Computed values

Task: estimate the r2SCAN result for Zr4CN3 (P4/mmm) (on the lattice of Ti4CN3).
Answer: density of electronic states g(E) within roughly 0.2 eV on either side of the Fermi level 0.248 states/eV per atom

Q: What does PBEsol give for chalcopyrite CuAlSe2 (I-42d)?
A: The mass density is 4.835 g cm⁻³, the mean NN distance is 2.398 angstrom, the length of lattice vector a is 5.562 angstrom, the unit-cell parameter c is 11.04 angstrom and the avg. NN distance at the Al site (4 neighbors) is 2.410 angstrom.
In experiments on it, the density is 4.7 g/cm³ (chalcopyrite) and a = 5.61 Å (298 K).

Q: What does PBE give for Ge3 Si1 (P4̄m2, no. 115) (+4.5% uniaxial strain along [001])?
A: The strain energy is 14.12 meV atom⁻¹ and the uniaxial stress (tension positive) is 4.438 GPa.

Q: What does PET-OMAD-S (machine-learned potential) give for delafossite CuAlO2 (R-3m) (at 2 GPa)?
A: The volume per atom is 10 Å³ per atom.
In experiments on CuAlO2 (R-3m) at ambient pressure, the volume is 10.04 Å³/atom (diffraction).

Task: estimate the vdW-DF result for wurtzite ZnS (-1% uniaxial strain along [0001]).
Answer: electron effective mass m* 0.17 m₀
Experiment gives unstrained ZnS (P63mc) an electron mass of 0.28 m_e (experimental value quoted from Madelung's 1992 compilation).

Q: What does HSE06@PBE give for Na2Te (Fm-3m)?
A: The calculated E_g is 2.8 eV.

Task: estimate the PBEsol result for Ta1 V1 (Pm3̄m, no. 221).
Answer: mass density 12.53 g cm⁻³, mean NN distance 2.712 angstrom, mean interatomic distance between vanadium and its 8 nearest neighbouring atoms 2.712 angstrom and mean interatomic distance between tantalum and its 8 nearest neighbouring atoms 2.712 angstrom

Task: estimate the PBEsol result for A15 Mo3Si (Pm-3n).
Answer: volume per atom 14 Å³ per atom
Experiment gives it a volume of 14.58 Å³/atom (diffraction).